Crystal & Symmetry & Functional & Random phase approximation (RPA) bulk modulus B [GPa] & measured \\
\hline
β-WB & Cmcm & the RPA on the bulk modulus (on r2SCAN's orbitals) & 356 & WB (I41/amd): bulk modulus 381 GPa (powder, radial X-ray diffraction in a diamond anvil cell to 36 GPa) \\
Hf3TaGa2 & Fmm2 & the RPA on the bulk modulus (on r2SCAN's orbitals) & 145 & - \\
Ag2BeSiS4 & I-4 & the RPA on the bulk modulus (on r2SCAN's orbitals) & 76 & - \\
AuCa & Cmcm, #63 & the RPA on the bulk modulus (on r2SCAN's orbitals) & 53 & - \\
AuAg & R3̄m, #166 & the RPA on the bulk modulus (on r2SCAN's orbitals) & 140.4 & - \\
HfTe₄ & P4/mcc, #124 & the RPA on the bulk modulus (on r2SCAN's orbitals) & 35 & - \\
TiMgN₂ & R3̄m, #166 & the RPA on the bulk modulus (on r2SCAN's orbitals) & 208.2 & - \\
NaCl-type lanthanum monoantimonide & - & the RPA on the bulk modulus (on r2SCAN's orbitals) & 60 & bulk modulus 71.5 GPa \\
Ta₂HfB₆ & P6/mmm, #191 & the RPA on the bulk modulus (on r2SCAN's orbitals) & 291 & - \\
Ni₂YSi₂ & I4/mmm, #139 & the RPA on the bulk modulus (on r2SCAN's orbitals) & 144.8 & - \\
CrZn₃N₄ & Pmn2₁, #31 & the RPA on the bulk modulus (on r2SCAN's orbitals) & 155 & - \\
Cu₂AgPSe₄ & I4̄2m, #121 & the RPA on the bulk modulus (on r2SCAN's orbitals) & 71 & - \\
TaSnS₂ & P6₃/mmc, #194 & the RPA on the bulk modulus (on r2SCAN's orbitals) & 84.1 & - \\
ZnLaSbO & P4/nmm, #129 & the RPA on the bulk modulus (on r2SCAN's orbitals) & 69.6 & - \\
Al₂BeSiN₄ & Pc, #7 & the RPA on the bulk modulus (on r2SCAN's orbitals) & 219 & - \\
SnPdY₂ & P2₁/m, #11 & the RPA on the bulk modulus (on r2SCAN's orbitals) & 82.5 & - \\